* Ta in Fd$\bar{3}$m, cubic: HSE12 computed band gap 0.0 eV [experimental value: Ta (Im-3m): band gap 0 eV (a metal, no gap)]
* ScGaN$_2$ in R$\bar{3}$m, rhombohedral, in the unit cell of InGaN$_2$: DFT-PBEsol computed band gap 1.3 eV
* wurtzite BeTe in P63mc: DFT-HSE06 computed band gap 2.9 eV [experimental value: BeTe (F-43m): band gap 2.8 eV]
* Mg2Ge in Pnma, -0.8% biaxial strain in the (001) plane: DFT-HSE06 computed band gap 0.0 eV [experimental value: unstrained Mg2Ge (Fm-3m): band gap 0.54 eV (polycrystal)]
* Ag$_4$WO$_5$ in I4/m, tetragonal, ε$_{biax}$ = -2% in the (001) plane: DFT-HSE06 computed band gap 0.6 eV
* CdZn$_3$O$_4$ in P$\bar{4}$m2, tetragonal, ε$_{biax}$ = -0.75% in the (001) plane: DFT-r2SCAN computed band gap 0.6 eV [experimental value: CdZn3O4 (alloy, P63mc): band gap 2.46 eV (film, near-band-edge luminescence)]
* Hg$_2$Mg$_3$S$_4$Se in R3m, rhombohedral, in the unit cell of Pb$_2$Mg$_3$S$_4$Se: DFT-HSE06 computed band gap 1.1 eV
* MgZnSi$_2$P$_4$O$_{16}$ in C2/m, monoclinic: mBJ computed band gap 6.7 eV
* Ga$_2$S$_2$Te in I4$_1$md, tetragonal, ε_[100] = +1%, uniaxial: DFT-HSE06 computed band gap 3.1 eV
* Sc$_2$HfIn in P4/mmm, tetragonal: DFT-r2SCAN computed band gap 0.0 eV
* Co$_3$Pt$_3$Cu in Cm, monoclinic, sheared by +4.5% between the [001] and [010] axes: DFT-r2SCAN computed band gap 0.0 eV
* SO$_3$ in P2$_1$/c, monoclinic, ε$_{biax}$ = +1% in the (001) plane: PBEsol+D3(BJ) computed band gap 5.7 eV
* chalcopyrite MgSiAs$_2$ in I$\bar{4}$2d, tetragonal, sheared by +1.5% between the [100] and [001] axes: DFT-HSE06 computed band gap 1.8 eV [experimental value: unstrained MgSiAs2 (I-42d): optical gap 1.83 eV (at an unstated temperature)]
* UGeTe in I4/mmm, tetragonal: LDA+SOC computed band gap 0.0 eV
* Cs$_2$InF$_5$ in P4/mmm, tetragonal, biaxially strained by +1.5% in the (001) plane, cell otherwise fixed: RS-DDH computed band gap 9.8 eV
* Ti2MnFeIr2Al2 in P-4m2: PBEsol+DMFT computed band gap 0.0 eV